Calculated properties

When SnGeO$_4$ (I-4m2) (-0.8% biaxial strain in the (001) plane) is calculated with optB86b-vdW, the elastic strain energy is 1.313 meV/atom and the average of the two in-plane principal stresses (tension taken as positive) is -1.949 GPa.

When V$_8$Pd (I4/mmm) (at 3 GPa) is calculated with MEAM (force field) (remark: without LO-TO splitting), the highest Γ-point phonon frequency is 269 1/cm.

When KTlCu$_4$Nb$_2$S$_8$ (Pm) (-2% biaxial strain in the (100) plane) is calculated with r2SCAN (remark: without LO-TO splitting), the highest Γ-point phonon frequency is 449 1/cm.

We ran HSE06 on Ca$_3$Zn$_2$P$_4$ (C2/m) and found that its mean atomic volume is 20.5 Å^3/atom.

We ran HSE06 on CdSnZn$_2$Te$_4$ (C2/m) (+1% biaxial strain in the (010) plane) and found that its N(E) within ~0.2 eV of E$_F$ is 0.119 states/eV per atom, its elastic strain energy is 1.445 meV/atom and its average of the two in-plane principal stresses (tension taken as positive) is 0.881 GPa.

When TaWVC3 (R3) is calculated with PET-OMAD-S (machine-learned potential), the lowest q = 0 optical phonon frequency ν$_{opt}$ (minus sign if imaginary) is 191.5 1/cm.

We ran r2SCAN on Y2GeS (I-42d) and found that its direction-averaged hole mass m$_h$ (harmonic mean) is 0.992 mₑ.

When Ba$_3$InO (Pm-3m) is calculated with r2SCAN, the unit-cell parameter a is 5.501 angstrom, the density is 5.415 g/cm^3 and the average nearest-neighbour interatomic distance is 2.978 angstrom.

When CrCdGaF$_6$ (P312) is calculated with TASK, the net spin moment is 0.33 μB/atom.

When VTa$_2$NbC$_4$ (P4/mmm) (on the lattice of TiTa2NbC4) is calculated with r²SCAN+rVV10, the N(E) within ~0.2 eV of E$_F$ is 0.443 states/eV per atom.

When GaB$_2$NP$_2$ (P3m1) is calculated with HSE06, the theoretical direct gap E$_g$,dir is 2.018 eV.

When Sr$_2$AuP (Fm-3m) is calculated with PBEsol, the elastic constant C$_{44}$ is 24.23 GPa, the Poisson's ratio (Hill) is 0.250, the longitudinal acoustic velocity (polycrystalline average) is 3.734 km/s, the transverse elastic wave velocity in the polycrystal is 2.156 km/s and the Debye temperature (elastic) is 242.5 K.

When Ti$_2$SnN (P6$_3$/mmc) is calculated with r²SCAN+SOC, the N(E) within ~0.2 eV of E$_F$ is 0.718 states/eV per atom.

When InGaAlP$_3$ (Imm2) is calculated with r2SCAN, the theoretical electronic band gap is 1.83 eV.

When KTaAs$_2$ (I-42d) (+1.6% biaxial strain in the (001) plane, other dimensions held) is calculated with evGW@r²SCAN, the theoretical electronic band gap is 1.16 eV.

When NbRu$_2$Zn (Fm-3m) (at 10 GPa) is calculated with r²SCAN-L, the N(E) within ~0.2 eV of E$_F$ is 0.839 states/eV per atom and the Fermi velocity averaged over the Fermi surface is 3.575 10⁵ m/s.

When NbRh (P4/mmm) (+2.4% shear strain between [100] and [001]) is calculated with HISS (remark: without LO-TO splitting), the highest Γ-point phonon frequency is 232 1/cm.

We ran LDA on SrZn2SiAs (I4mm) and found that its heat of formation is -0.41 eV/atom.

When CaF2-type NiSi$_2$ (+3.6% biaxial strain in the (111) plane) is calculated with MACE-MPA-0 (machine-learned potential), the mean atomic volume is 14.0 Å^3/atom. Experiment gives unstrained NiSi2 (Fm-3m) a volume of 13.17 Å³/atom (diffraction).

When Cs$_2$KOI (P4/mmm) is calculated with HSE06, the theoretical electronic band gap is 1.58 eV.

We ran rMS-RPBEl on Hf$_3$In$_2$Al (P4/mmm) and found that its mean atomic volume is 20.4 Å^3/atom.

We ran HSE06 on Be2Sn2PAs3 (C2) and found that its heat of formation is -0.27 eV/atom.

When TiRh$_2$Al$_3$ (Pm) is calculated with r²SCAN+SOC, the mean atomic volume is 14.6 Å^3/atom.

We ran PBEsol on TiAgAl$_2$ (P-6m2) and found that its Debye temperature (elastic) is 453.2 K.

We ran PBEsol on η-Ti3N2 (R-3m) and found that its elastic constant C$_{33}$ is 423.3 GPa, its elastic constant C$_{44}$ is 63.07 GPa, its ħω_p (directional average) is 2.497 eV, its ħω_p,ab is 2.311 eV, its bare c-axis plasma frequency ω$_p$,c is 2.833 eV and its (ρλ)_avg over directions is 22.10 10⁻¹⁶ Ω m².

When Ir$_3$Cu (P4/mmm) is calculated with HISS (remark: without LO-TO splitting), the highest Γ-point phonon frequency is 248 1/cm.

We ran optB86b-vdW on BaRh (P63/mmc) (remark: doubtful: it includes the strain energy of another functional's geometry) and found that its heat of formation is -0.16 eV/atom.

We ran SevenNet-l3i5 (machine-learned potential) on Ni$_4$Ga$_3$Ge (P4/mmm) (remark: doubtful: it relaxed to a cell whose proportions differ from the given one's by over 8%) and found that its elastic constant C$_{11}$ is 137.4 GPa, its elastic constant C$_{12}$ is 160.2 GPa, its elastic constant C$_{13}$ is 139.8 GPa, its elastic constant C$_{33}$ is 181.2 GPa and its elastic constant C$_{44}$ is 37.90 GPa.

We ran SevenNet-0 (machine-learned potential) on AuAgF$_6$ (P312) and found that its bulk modulus is 28 GPa.

We ran GFN1-xTB (tight binding) on Al$_4$NP$_2$As (P-4m2) and found that its G$_H$ is 32.26 GPa, its aggregate Young's modulus Y (VRH) is 84.39 GPa, its elastic constant C$_{11}$ is 130.2 GPa, its elastic constant C$_{12}$ is 39.22 GPa, its elastic constant C$_{13}$ is 55.36 GPa and its elastic constant C$_{33}$ is 100.6 GPa.

When RbAgSb2S4 (C2) is calculated with PBEsol, the effective mass of electrons is 0.39 mₑ.

We ran PBEsol on RbKBr$_2$F$_2$ (Cmcm) (+3% biaxial strain in the (100) plane) and found that its static dielectric constant κ is 14.2.